Simulation summary

ordered CdTe0.25S0.75 (space group P-43m) by r2SCAN -> a-axis lattice constant 6.051 Å
3C-Ag, neutral N_i, periodic cell with 27 atoms by r2SCAN (remark: doubtful) -> near-Fermi-level density of states (DOS, window half-width ≈ 0.4 eV) 0.309 states/eV per atom
Bi3SbSe3Te3, Ti substituting for Bi (site 1 of 3) in a sheet, 1 in 6 by SevenNet-l3i5 (machine-learned potential) -> substitution energy E_sub -1.59 eV
periclase (MgO), (110)-oriented surface, 22.3 Å thick layer by r2SCAN -> calculated band gap 2.76 eV [lab value: bulk MgO (Fm-3m): band gap 7.8 eV (direct)]
ZrSnSe4 (space group P2/m) by LDA -> near-Fermi-level density of states (DOS, window half-width ≈ 0.2 eV) 0.265 states/eV per atom
AgCuAl2(110) surface (space group P4mm), 6.0 Å thick layer by EAM (force field) -> surface formation energy 1.13 J/m2
PtCu2(010) surface (space group P2_1/m), 5.4 Å thick layer by r2SCAN -> surface formation energy 1.94 J/m2
LaVN2F2 (space group Imma) by PW91 -> calculated band gap 1.33 eV
ZrGeTe4 (space group Cmc21), neutral Te vacancy (site 1 of 4), 36-atom cell by HSE06 -> calculated max. energy gap near E_F 1.174 eV, calculated electronic gap between occupied and empty levels 1.174 eV [lab value: undoped ZrGeTe4 (Cmc21): band gap 0.5 eV (photoresponse onset)]
ZnS, thin film exposing the (10-10) face, ≈10-Å-thick layer by PW91 -> electron affinity (EA) 3.58 eV
CaH12O6I2 (space group P321), Se_I, 1-in-4 replacement by vdW-DF-C09 -> M_tot per cell 1 Bohr magnetons, maximum atom-resolved spin moment 0.647 Bohr magnetons
MgCl2 (space group Pmma), 2D form, thickness of 3 layers by r2SCAN+D3(BJ) -> average nearest-neighbor distance ⟨d_NN⟩ 2.440 Å, z_max − z_min of the atomic positions 15.70 Å, mean interlayer distance 6.075 Å